tetragonal AuCs2 [I4/mmm], (107) slab / r2SCAN+rVV10 / surface formation energy 0.2 J/m²
rhombohedral AuGeTe3 [R3m] / r2SCAN+D4 / E_f 0.0 eV atom⁻¹
monoclinic PtMgO2 [C2/m] / HSE06 / mean atomic volume 11 Å3/atom
monoclinic LaS2 / r2SCAN+rVV10 / bulk elastic modulus 77 GPa
alpha-MoO3 / r2SCAN+rVV10 / computed E_gap 2.3 eV; vs experiment: band gap = 3.0 eV (orthorhombic layered)
Ag2Hg [Immm], (031) surface / r2SCAN / work function 4.5 eV
orthorhombic RhCoZnO4 [Imma], (101) slab, spin-restricted / r2SCAN / surface formation energy 2.0 J/m²
rhombohedral TaHoC2 [R-3m] / r2SCAN / calculated density 11.84 g cm⁻³ / E_hull (compound itself excluded from the hull) -60 meV per atom / DOS at the Fermi level 0.14 per eV per atom